Computed values

HSE gives an orthorhombic Co4PdNi(1 1 0) slab (space group Amm2, #38) (d_slab = 4.3 Å) (remark: doubtful: the cells may be in different spin or electronic states, so their differences needn't come from the stated change) a magnetization M of 1.57 μ_B/atom.

r²SCAN predicts that RaSr2NiO5 (space group Immm) has a magnetization M of 0.00 μ_B/atom.

r2SCAN+rVV10 predicts that tetragonal Sr4Mn3ReSi4 (space group I-42m, #121) has a magnetization M of 0.84 μ_B/atom.

HSEsol predicts that FeCo2 (space group C2/m) has a magnetization M of 2.28 μ_B/atom.

rVV10 predicts that a sheet of rhombohedral Nb3VTe8 (space group R-3m, #166) (3-layer) (remark: not the ground state) has a magnetization M of 0.21 μ_B/atom.

GGA-PBEsol predicts that tetragonal Rb2NaMnF6 (space group I4/mmm, #139) has a magnetization M of 0.40 μ_B/atom.

HSE gives a tetragonal Zr3Mn2Au(1 1 0) slab (space group P4/mmm, #123) (d_slab = 8.9 Å) a magnetization M of 0.69 μ_B/atom.

LAK predicts that trigonal Ba3Fe2PbO9 (space group P-3m1, #164) has a magnetization M of 0.53 μ_B/atom.

TM gives orthorhombic Al2CoCu2 (space group Fmmm, #69) a magnetization M of 0.11 μ_B/atom.

HSEsol predicts that a rhombohedral RhCoPt2(11-20) slab (space group R-3m, #166) (d_slab = 6.7 Å) has a magnetization M of 1.12 μ_B/atom.

DFT-LDA gives BiMnO3 (space group Pnma) a magnetization M of 0.80 μ_B/atom. As measured, BiMnO3 (monoclinic distorted perovskite, C2/c) has a saturation moment per atom of 0.72 μB (ceramic, 5 K, magnetometry).

HSE12s predicts that an orthorhombic CrMnSb2O8(1 0 0) slab (space group Cmmm, #65) (d_slab = 9.6 Å) (remark: not the ground state) has a magnetization M of 0.47 μ_B/atom.

HSE predicts that a rhombohedral Ta2NbCo9(0001) slab (space group R-3m, #166) (d_slab = 18.5 Å) has a magnetization M of 0.66 μ_B/atom.

optB88-vdW gives orthorhombic Co5RuGe2Si (space group Amm2, #38) a magnetization M of 0.60 μ_B/atom.

DFT-LDA predicts that a tetragonal MnAg3S4(1 0 0) slab (space group I-42m, #121) (d_slab = 11.2 Å) has a magnetization M of 0.25 μ_B/atom.

MVS predicts that monoclinic MnFeAlB2 (space group C2/m, #12) has a magnetization M of 0.73 μ_B/atom.